{"formula": "tetragonal Al₃CuLa", "sg": "I4mm, No. 107", "xc": "PBE", "lattice parameter a [Å]": 4.294, "cell length c [Å]": 10.74, "ρ_calc [g/cm^3]": 4.753, "mean nearest-neighbor separation [Å]": 2.610}
{"formula": "tetragonal Zr₂NbO₆", "sg": "I4/mmm, No. 139", "case": "(110) in-plane biaxial strain of +2.4%", "xc": "PBEsol", "lattice parameter a [Å]": 3.586, "cell length c [Å]": 15.36, "ρ_calc [g/cm^3]": 6.248, "mean nearest-neighbor separation [Å]": 2.195, "smallest first-neighbour distance of zirconium [Å]": 2.212, "largest Zr–ligand distance in the first coordination shell [Å]": 2.217}
{"formula": "tetragonal SnGe", "sg": "I4̄m2, No. 119", "xc": "PBEsol", "lattice parameter a [Å]": 5.466, "cell length c [Å]": 3.019, "ρ_calc [g/cm^3]": 7.045, "mean nearest-neighbor separation [Å]": 2.835, "smallest first-neighbour distance of germanium [Å]": 2.835, "largest Ge–ligand distance in the first coordination shell [Å]": 3.019}
{"formula": "trigonal Al₂Ga", "sg": "P3̄m1, No. 164", "case": "uniaxial strain ε = -1.5% along [0001]", "xc": "PBE", "lattice parameter a [Å]": 2.906, "cell length c [Å]": 6.976, "ρ_calc [g/cm^3]": 4.027, "mean nearest-neighbor separation [Å]": 2.853, "average transverse strain [%]": 0.479}
{"formula": "rhombohedral InLiCs₂Cl₆", "sg": "R3̄m, No. 166", "case": "(0001) in-plane biaxial strain of -0.8%", "xc": "r2SCAN", "lattice parameter a [Å]": 7.277, "cell length c [Å]": 36.42, "ρ_calc [g/cm^3]": 3.580, "mean nearest-neighbor separation [Å]": 2.753, "smallest first-neighbour distance of indium [Å]": 2.524, "largest In–ligand distance in the first coordination shell [Å]": 2.529, "experimental value": "unstrained InLiCs2Cl6 (R-3m): a = 7.318, c = 36.24 Å (diffraction)"}
{"formula": "tetragonal Hf₂SrBaO₆", "sg": "P4/mmm, No. 123", "case": "P4/mmm ordered phase, 67% dissimilar pairs", "xc": "PBEsol", "lattice parameter a [Å]": 4.126, "cell length c [Å]": 8.247, "ρ_calc [g/cm^3]": 8.018, "mean nearest-neighbor separation [Å]": 2.232}
{"formula": "InGa3N4", "sg": "P3m1", "xc": "PBE", "lattice parameter a [Å]": 3.305, "cell length c [Å]": 21.67, "ρ_calc [g/cm^3]": 6.158, "mean nearest-neighbor separation [Å]": 1.985, "smallest first-neighbour distance of gallium [Å]": 1.945, "largest Ga–ligand distance in the first coordination shell [Å]": 2.008}
{"formula": "SrZnO2", "sg": "P3m1", "case": "at 0.5 GPa", "xc": "PBE", "lattice parameter a [Å]": 3.677, "cell length c [Å]": 5.804, "ρ_calc [g/cm^3]": 4.521, "mean nearest-neighbor separation [Å]": 2.090, "mean distance between the strontium site and the 4 closest atoms [Å]": 2.341}
{"formula": "cubic PaN", "sg": "Fm3̄m, No. 225", "xc": "r2SCAN", "lattice parameter a [Å]": 4.946, "ρ_calc [g/cm^3]": 13.45, "mean nearest-neighbor separation [Å]": 2.473, "shortest distance between protactinium and a neighbouring atom [Å]": 2.473, "experimental value": "a = 5.047 Å (NaCl type)"}
{"formula": "tetragonal VSr₂ScO₆", "sg": "P4/mmm, No. 123", "case": "under 6 GPa", "xc": "PBE", "lattice parameter a [Å]": 3.962, "cell length c [Å]": 7.816, "ρ_calc [g/cm^3]": 4.968, "mean nearest-neighbor separation [Å]": 2.075, "smallest first-neighbour distance of strontium [Å]": 2.740, "largest Sr–ligand distance in the first coordination shell [Å]": 2.826}
{"formula": "trigonal Pb₃Sn₂Si₃", "sg": "P3m1, No. 156", "case": "under 2 GPa", "xc": "PBEsol", "lattice parameter a [Å]": 4.295, "cell length c [Å]": 14.61, "ρ_calc [g/cm^3]": 6.715, "mean nearest-neighbor separation [Å]": 2.639, "mean distance between the lead site and the 4 closest atoms [Å]": 2.730}
{"formula": "orthorhombic NbFeO₄", "sg": "Cmmm, No. 65", "case": "(001) in-plane biaxial strain of -2%", "xc": "PBEsol", "remark": "not the ground state", "lattice parameter a [Å]": 6.398, "lattice parameter b [Å]": 6.565, "cell length c [Å]": 3.069, "ρ_calc [g/cm^3]": 5.481, "mean nearest-neighbor separation [Å]": 1.967, "smallest first-neighbour distance of niobium [Å]": 1.940}
{"formula": "monoclinic GeSiO₄", "sg": "C2, No. 5", "xc": "LDA", "lattice parameter a [Å]": 4.889, "lattice parameter b [Å]": 8.876, "cell length c [Å]": 8.261, "ρ_calc [g/cm^3]": 3.052, "mean nearest-neighbor separation [Å]": 1.641, "β (conventional cell) [°]": 91.03}
{"formula": "orthorhombic InCr₂La₂", "sg": "Pbam, No. 55", "xc": "PBE", "lattice parameter a [Å]": 7.208, "lattice parameter b [Å]": 7.268, "cell length c [Å]": 4.818}
{"formula": "orthorhombic AgNi₅F₁₂", "sg": "Cmmm, No. 65", "xc": "PBE+U", "lattice parameter a [Å]": 6.697, "lattice parameter b [Å]": 6.726, "cell length c [Å]": 9.638}
{"formula": "RhAuPb4", "sg": "I422", "case": "+1% biaxial strain in the (001) plane", "xc": "PBE", "lattice parameter a [Å]": 7.185, "cell length c [Å]": 5.807, "ρ_calc [g/cm^3]": 12.51, "mean nearest-neighbor separation [Å]": 3.011, "smallest first-neighbour distance of lead [Å]": 3.064, "largest Pb–ligand distance in the first coordination shell [Å]": 3.817}
{"formula": "monoclinic W₂Nb₂S₇Se", "sg": "Pm, No. 6", "case": "uniaxial strain ε = -3.6% along [100]", "xc": "PBE+D3(BJ)", "lattice parameter a [Å]": 5.423, "lattice parameter b [Å]": 3.270, "cell length c [Å]": 12.09, "ρ_calc [g/cm^3]": 6.635, "mean nearest-neighbor separation [Å]": 2.418, "smallest first-neighbour distance of selenium [Å]": 2.520}
{"formula": "tetragonal Hf₂LaNaO₆", "sg": "P4/mmm, No. 123", "case": "under 6 GPa", "xc": "PBE", "lattice parameter a [Å]": 4.034, "cell length c [Å]": 8.212, "ρ_calc [g/cm^3]": 7.640, "mean nearest-neighbor separation [Å]": 2.184, "smallest first-neighbour distance of hafnium [Å]": 2.013, "largest Hf–ligand distance in the first coordination shell [Å]": 2.093}
{"formula": "ZrSnS2Se2", "case": "sheet", "xc": "PBE", "lattice parameter a [Å]": 3.730, "lattice parameter b [Å]": 6.581, "mean nearest-neighbor separation [Å]": 2.638, "geometric thickness (center to center of the outermost atoms) [Å]": 3.294, "smallest first-neighbour distance of zirconium [Å]": 2.606, "largest Zr–ligand distance in the first coordination shell [Å]": 2.704}
{"formula": "monoclinic NbTaAsP", "sg": "Cm, No. 8", "case": "(010) in-plane biaxial strain of -0.75%", "xc": "PBE", "lattice parameter a [Å]": 11.99, "lattice parameter b [Å]": 3.449, "cell length c [Å]": 6.714, "ρ_calc [g/cm^3]": 9.464, "mean nearest-neighbor separation [Å]": 2.553, "smallest first-neighbour distance of arsenic [Å]": 2.602}
{"formula": "TiSi2O6", "sg": "C2", "case": "+1% uniaxial strain along [010]", "xc": "r2SCAN", "lattice parameter a [Å]": 9.303, "lattice parameter b [Å]": 4.962, "cell length c [Å]": 5.643, "ρ_calc [g/cm^3]": 2.551, "mean nearest-neighbor separation [Å]": 1.641, "smallest first-neighbour distance of titanium [Å]": 1.808}
{"formula": "monoclinic SiO₂", "sg": "C2/c, No. 15", "xc": "PBE", "lattice parameter a [Å]": 8.951, "lattice parameter b [Å]": 5.002, "cell length c [Å]": 8.983, "ρ_calc [g/cm^3]": 2.141, "mean nearest-neighbor separation [Å]": 1.631, "β (conventional cell) [°]": 112.0, "experimental value": "SiO2 (hexagonal): density = 2650 kg/m³ (298 K)"}
{"formula": "orthorhombic NbZr₅", "sg": "Pmmm, No. 47", "xc": "PBE", "lattice parameter a [Å]": 3.086, "lattice parameter b [Å]": 4.642, "cell length c [Å]": 9.278, "ρ_calc [g/cm^3]": 6.858, "mean nearest-neighbor separation [Å]": 3.019}
{"formula": "Ta3Nb3C4N2", "sg": "Pm", "case": "+4.5% uniaxial strain along [001]", "xc": "PBE", "lattice parameter a [Å]": 5.286, "lattice parameter b [Å]": 2.944, "cell length c [Å]": 9.441, "ρ_calc [g/cm^3]": 10.14, "mean nearest-neighbor separation [Å]": 2.131, "smallest first-neighbour distance of niobium [Å]": 2.064}
{"formula": "orthorhombic Cu₅Pt", "sg": "Cmmm, No. 65", "case": "uniaxial strain ε = -1% along [001]", "xc": "r2SCAN", "lattice parameter a [Å]": 3.704, "lattice parameter b [Å]": 10.85, "cell length c [Å]": 3.638, "ρ_calc [g/cm^3]": 11.65, "mean nearest-neighbor separation [Å]": 2.537, "smallest first-neighbour distance of platinum [Å]": 2.593}
{"formula": "trigonal Bi₃TeSe₂", "sg": "P3̄m1, No. 164", "case": "(0001) in-plane biaxial strain of -3%", "xc": "PBE+D3(BJ)", "lattice parameter a [Å]": 4.164, "cell length c [Å]": 23.70, "ρ_calc [g/cm^3]": 8.516, "mean nearest-neighbor separation [Å]": 2.946, "smallest first-neighbour distance of bismuth [Å]": 2.858, "largest Bi–ligand distance in the first coordination shell [Å]": 3.386, "experimental value": "unstrained Bi3TeSe2 (telluronevskite, P-3m1): a = 4.264, c = 23.25 Å"}
{"formula": "monoclinic NiIrGeSi", "sg": "Pm, No. 6", "xc": "PBEsol", "lattice parameter a [Å]": 5.387, "lattice parameter b [Å]": 3.423, "cell length c [Å]": 5.938, "ρ_calc [g/cm^3]": 10.67, "mean nearest-neighbor separation [Å]": 2.351, "β (conventional cell) [°]": 90.06}
{"formula": "trigonal TaHfVC₃", "sg": "P3m1, No. 156", "case": "(0001) in-plane biaxial strain of +0.5%", "xc": "PBE", "lattice parameter a [Å]": 3.167, "cell length c [Å]": 30.36, "ρ_calc [g/cm^3]": 11.24, "mean nearest-neighbor separation [Å]": 2.199, "smallest first-neighbour distance of carbon [Å]": 2.153, "largest C–ligand distance in the first coordination shell [Å]": 2.314}
{"formula": "tetragonal AlGaIn₂P₄", "sg": "P4̄m2, No. 115", "xc": "r2SCAN", "lattice parameter a [Å]": 4.008, "cell length c [Å]": 11.40, "ρ_calc [g/cm^3]": 4.083, "mean nearest-neighbor separation [Å]": 2.424, "smallest first-neighbour distance of phosphorus [Å]": 2.386, "largest P–ligand distance in the first coordination shell [Å]": 2.535}
{"formula": "monoclinic Mo₄SSe₇", "sg": "Cm, No. 8", "case": "(100) in-plane biaxial strain of +1.6%", "xc": "PBE+D3(BJ)", "lattice parameter a [Å]": 25.81, "lattice parameter b [Å]": 3.314, "cell length c [Å]": 5.737, "ρ_calc [g/cm^3]": 6.725, "mean nearest-neighbor separation [Å]": 2.506, "smallest first-neighbour distance of molybdenum [Å]": 2.413}
{"formula": "hexagonal InHgAu₂", "sg": "P6̄m2, No. 187", "case": "under 0.5 GPa", "xc": "LDA", "lattice parameter a [Å]": 4.294, "cell length c [Å]": 16.07, "ρ_calc [g/cm^3]": 13.77, "mean nearest-neighbor separation [Å]": 2.746}
{"formula": "α-MoSi2", "sg": "I4/mmm", "xc": "PBE", "lattice parameter a [Å]": 3.217, "cell length c [Å]": 7.874, "ρ_calc [g/cm^3]": 6.199, "mean nearest-neighbor separation [Å]": 2.605, "smallest first-neighbour distance of molybdenum [Å]": 2.620, "largest Mo–ligand distance in the first coordination shell [Å]": 2.638, "experimental value": "a = 3.2, c = 7.861 Å (tetragonal CaC2 type), density = 6.24 g/cm³ (tetragonal, X-ray density)"}